Ge1 Si4 in I41/amd, No. 141 | DFT-HSE06 | average volume per atom: 20.5 Å³ per atom
B4 Ca1 Nb1, (11-20)-oriented film, t ≈ 8 Å, outermost Ca atoms replaced with Sr | HISS | density of states within about 0.2 eV of the Fermi energy: 0.298 states/eV per atom
Cu3 Ir4 O12 in Im-3, No. 204, point defect Au_Cu, substituted fraction x = 1/6 | SG4 | density of states within about 0.4 eV of the Fermi energy: 0.740 states/eV per atom
Al1 Co2 Ge1 in P4/mmm, No. 123, point defect V_Al^{0}, 32-atom supercell | DFT-r2SCAN | density of states within about 0.4 eV of the Fermi energy: 0.452 states/eV per atom
In1 Se3 Y4 in I4/mmm, No. 139, (100) surface, d_slab = 5.8 Å | DFT-PBEsol | work function: 3.48 eV
ilmenite-type SnTiO3 | optPBE-vdW | ΔH_f: -2.57 eV/atom
Ni3 O8 V2 in Cmce, No. 64, point defect Zr_V, substituted fraction x = 1/4 | DFT-HSE06 | calculated widest gap in the density of states around E_F: 2.231 eV | calculated HOMO-LUMO energy gap ΔE_HL: 0.273 eV | total magnetic moment per cell: 11 μ_B | largest atomic spin magnetic moment: 1.716 μ_B; vs measured: undoped Ni3 O8 V2 (Kagome staircase, Cmce): band gap = 2.29 eV (single crystal, 300 K, optical absorption)
Ge3 Mg4 Sr1 in P4/mmm, No. 123, point defect Ca_Sr, substituted fraction x = 1/4 | DFT-PBEsol | density of states within about 0.4 eV of the Fermi energy: 0.205 states/eV per atom